DFT results

Ba3SrZn2As2Sb2 (space group Pm, no. 6) / r²SCAN / volume 34.4 Å³/atom
TaWAu8 (space group Cmmm, no. 65) / r²SCAN / volume 17.2 Å³/atom
Ga7NAs6 (space group R3m) / GGA-PBEsol / volume 21.0 Å³/atom
TiPtCuIn (space group F-43m, no. 216) / OFR2 / volume 15.6 Å³/atom
β-cristobalite silicon(IV) oxide (space group I-42d, no. 122), uniaxially strained by +1% along [110] / GGA-PBEsol / volume 15.5 Å³/atom [measured: unstrained SiO2 (P3121): volume 12.62 Å³/atom (diffraction)]
VMo3 (space group Immm, no. 71) / r²SCAN / volume 15.0 Å³/atom
Cd2Zn2SSe3 (space group Amm2, no. 38) / Stillinger-Weber (force field) / volume 24.4 Å³/atom
LiSi2P3 (space group Imm2, no. 44) / HSE / volume 18.9 Å³/atom
MgHfAg4 (space group Cmmm, no. 65), under 6 GPa pressure / HSE03 / volume 17.3 Å³/atom
Sc2InYN4 (space group R3m, no. 160) / r²SCAN / volume 12.5 Å³/atom
wolframite-type InVO4 (space group P2/c), -1.5% biaxial strain in the (001) plane / r2SCAN+rVV10 / volume 10.7 Å³/atom [measured: unstrained InVO4 (Cmcm): volume 13.53 Å³/atom (diffraction)]
YAsO3 (space group R3m) / HSE / volume 17.4 Å³/atom
R-diniobium pentoxide, uniaxially strained by -1% along [010] / DFT-LDA / volume 13.9 Å³/atom [measured: unstrained Nb2O5 (C2/m): volume 14.64 Å³/atom (diffraction)]
Cs2AuBr (space group P4/mmm, no. 123) / WC / volume 37.1 Å³/atom
Ni4ZnCuAl2 (space group Cmmm, no. 65) / N12 / volume 11.5 Å³/atom
BaLaZn2Si2 (space group P-3m1, no. 164), (0001) plane strained biaxially by +2% / r²SCAN / volume 25.3 Å³/atom